Calculated properties

Calculations on substitutional arsenic on the selenium site (site 2 of 3) in monoclinic ordered VSnS₂.₅Se₁.₅ (Pm, monoclinic) (substituted fraction x = 1/6) with r2SCAN+D3(BJ) (remark: doubtful: the cells may differ in a second way, such as a distortion that only some of them made, so their differences needn't come from the stated change) yield a density of states within about 0.4 eV of the Fermi level of 0.335 states/eV per atom and a spin polarisation near the Fermi level of 61.36 %.
With HSE06, we obtain for pseudo-hollandite TlCr₅S₈ (remark: not the ground state) a computed widest gap near the Fermi level of 1.656 eV, a computed gap between filled and empty levels of 1.656 eV and a largest spin moment on one atom of 2.981 μB.
Calculations on a neutral arsenic vacancy in rhombohedral AsP₃ (R3, rhombohedral) (36-atom supercell) with PBEsol yield a computed gap between filled and empty levels of 0.000 eV.
Calculations on cubic MnCo₂Pb (Fm3̄m, cubic) with OFR2 yield a net magnetic moment of 1.30 μB per atom.
With HISS, we obtain for monoclinic Ag₅Al₆(100) (C2/m, monoclinic) (9.3 Å thick film) a computed band gap of 0.00 eV.
With WC, we obtain for substitutional zinc on the silver site in rhombohedral Ag₂PtF₆ (R3̄, rhombohedral) (substituted fraction x = 1/8) a net spin moment of the cell of 1 μB and a largest spin moment on one atom of 0.200 μB.
Calculations on substitutional bromine on the tellurium site (site 4 of 4) in a sheet of ordered Zr₀.₅Ti₀.₅SeTe (substituted fraction x = 1/12) with r²SCAN yield a substitution energy of -1.13 eV.
With PBEsol, we obtain for orthorhombic CaNbO₃(100) (11.3 Å thick film) a surface energy of 1.38 J/m².
Calculations on B19′ TiPd(010) (9.0 Å thick film) with MS-PBEl yield a density of states within about 0.2 eV of the Fermi level of 1.270 states/eV per atom.
Calculations on monoclinic ordered K₂PtTe₁.₅Se₀.₅ (Cm, monoclinic) with MS-PBEl yield a hole mass (harmonic mean over directions) of 1.572 m_e and an energy of mixing from K2PtTe2 and K2PtSe2 in the Immm structure of 9.365 meV/atom.
Calculations on a neutral Al interstitial in RuPt2CuAl2 (P-4m2) (24-atom cell, from the pure elements) with r²SCAN yield a formation energy of -3.02 eV.
With LDA, we obtain for monoclinic copper germanium selenide (Cc, monoclinic) (remark: doubtful: the gap is so narrow that the bands may be crossed or inverted) a computed band gap of 0.06 eV. Experiment gives it a band gap of 0.81 eV (300 K, optical absorption edge).